DFT results

BaPbSn2S4 (C2/m, monoclinic), +0.5% equibiaxial strain in (010) | LDA | computed Eg^dir: 0.893 eV
β-lithium phosphate, +1.5% equibiaxial strain in (100) | HSE06@PBE | computed Eg: 7.57 eV; vs measured: unstrained Li3PO4 (Pnma): optical gap = 8.16 eV (single crystal, 293 K, optical absorption edge at K = 100 cm-1)
ordered AlAs0.75Sb0.25 (R3m, rhombohedral) | GFN1-xTB (tight binding) (remark: without LO-TO splitting) | highest Γ-point phonon frequency: 404 cm-1
InGaAlP3 (P3m1, trigonal) | GW (G0W0@PBE) | computed Eg: 1.85 eV